DFT results

InGaSSe (#164) by PBE+D3(BJ) -> calculated electronic band gap 0.63 eV
Tl₆ClBr₅ (#12) by HSE06@PBE -> calculated electronic band gap 2.49 eV
Ge₂Ga₂Te₅ (#164) by HSE03 -> calculated electronic band gap 0.00 eV
wurtzite ZnS (P63mc) by HSE06@PBE -> calculated electronic band gap 3.49 eV; vs expt.: band gap = 3.89 eV (2H)
Ca₃MgF₈ (#65), -3% (010) biaxial strain, out-of-plane dimension fixed by HSE06@PBE -> calculated electronic band gap 8.92 eV
Sb₄Al₂P₃As₃ (#156), at 1 GPa by r²SCAN0 -> calculated electronic band gap 0.00 eV
rock salt SnSb, -0.5% [001] uniaxial strain by r²SCAN -> calculated electronic band gap 0.00 eV; vs expt.: unstrained SnSb (phase not stated): band gap = 0 eV (a metal, no gap)
NaBiS₂ (#141) by LDA (VWN) -> calculated electronic band gap 0.80 eV; vs expt.: NaBiS2 (alloy, Fm-3m): band gap = 1.4 eV (nanostructure, optical absorption)
TaSi₅C₃Ge₃ (#156) by rSCAN -> calculated electronic band gap 0.00 eV
HfMoO₅ (#31) by HSE06@PBE -> calculated electronic band gap 2.44 eV
WHfSTe₃, 2D sheet by HSE -> calculated electronic band gap 0.00 eV
Cd2Hg2S2TeSe (Pm), +2.4% uniaxial strain along [001] by DFT-LDA -> calculated electronic band gap 0.00 eV
Sn₂CSi₅ (#35) by TPSS -> calculated electronic band gap 0.00 eV
Ag3Cd (Pnnm), +1% biaxial strain in the (100) plane, other dimensions held by PW91 -> calculated electronic band gap 0.00 eV
ordered AlP₀.₅As₀.₅ (#160) by HSE06@PBE -> calculated electronic band gap 2.08 eV
Sr₂BiNbO₆ (#87), at 5 GPa by HSE06@PBE -> calculated electronic band gap 3.35 eV